PBE+D3(BJ) run on 1T-SnSe₂ in P-3m1, 2D form, 5-layer stack finished: calculated band gap Eg = 0.50 eV; vs expt.: bulk SnSe2 (CdI2 type, P-3m1): band gap 1.03 eV (single crystal, 77 K, indirect, forbidden transitions, phonon energy ignored, optical absorption edge)
DFT (r2SCAN) run on AlAs in Pa-3, (001) surface, 10.4 Å film finished: surface energy per unit area = 0.63 J m-2
optB88-vdW run on In₃GaTeSe₃ in Cm (remark: doubtful: the gap is so narrow that the bands may be inverted) finished: mh* (harmonic average over directions) = 0.102 m₀
PBE+D3(BJ) run on InAlP₂ in P-4m2, Al-site Ge (GeAl), 1 out of 8 finished: calculated widest DOS gap near the Fermi level EF = 1.040 eV, calculated E_LUMO − E_HOMO = 0.000 eV; vs expt.: In0.5Al0.5P (zincblende random alloy, F-43m): smallest direct gap 2.6 eV (film, low-temperature optical absorption)
DFT (r2SCAN) run on Fe3CoNi8 in Cmmm, neutral Ni vacancy (site 2 of 3), 24-atom cell, from the pure elements (remark: doubtful: it includes the strain energy of another functional's geometry) finished: defect formation enthalpy ΔHf = 1.98 eV
DFT-PBE run on MgZn₇O₈ in Pm, neutral missing O atom (VO) (site 4 of 8), relative to the pure elements, supercell of 32 atoms finished: defect formation enthalpy ΔHf = 3.77 eV
DFT-PBEsol run on In2GaAsSb2 in P3m1, (11-20) surface, 4.4 Å film finished: calculated direct gap Eg,dir = 1.389 eV
DFT-PBE run on ScNbB₂ in Pmn2₁, neutral missing B atom (VB) (site 2 of 2), 32-site supercell finished: mean outward NN displacement Δr around the defect = 0.226 Å, largest displacement magnitude among host-lattice atoms = 0.230 Å